Within PBEsol, KLiTa2O6 in R3 is found to have a volume of 12.3 Å³ per atom.

In4Ga3As7 in R3m (-2% biaxial strain in the (0001) plane) was studied in r²SCAN, where its volume equals 25.3 Å³ per atom.

Within PBEsol, CoRh in P-6m2 is found to have a volume of 12.3 Å³ per atom.

HgS in P3121 (at 4 GPa) was studied in optB88-vdW, where its volume equals 20.7 Å³ per atom. As measured, HgS (P3221) at ambient pressure has a volume of 23.55 Å³/atom (diffraction).

zinc-blende AlAs in F-43m (+0.75% uniaxial strain along [111]) was studied in PBE, where its volume equals 23.7 Å³ per atom. As measured, unstrained AlAs (F-43m) has a volume of 22.67 Å³/atom (diffraction).

Within PBEsol, layered LCO in R-3m is found to have a volume of 7.9 Å³ per atom. When LiCoO2 (R-3m) is measured, the volume is 8.04 Å³/atom (298 K, diffraction).

Within PBEsol, ScInN2 in P4/mmm is found to have a volume of 11.9 Å³ per atom.

Within PBEsol, Mn3Co2NiSi6 in Cmmm is found to have a volume of 12.7 Å³ per atom.

Within PBE, AlInO3 in R-3c is found to have a volume of 10.3 Å³ per atom.

Bi2FeAlO6 in I4/m was studied in MACE-MPA-0 (machine-learned potential), where its volume equals 11.7 Å³ per atom.

Mg2Pb4S5Se in P3m1 was studied in PBE, where its volume equals 31.8 Å³ per atom.

H4NF in P63mc was studied in PET-OMAD-S (machine-learned potential), where its volume equals 10.0 Å³ per atom. In the lab, it shows a volume of 10.17 Å³/atom (diffraction).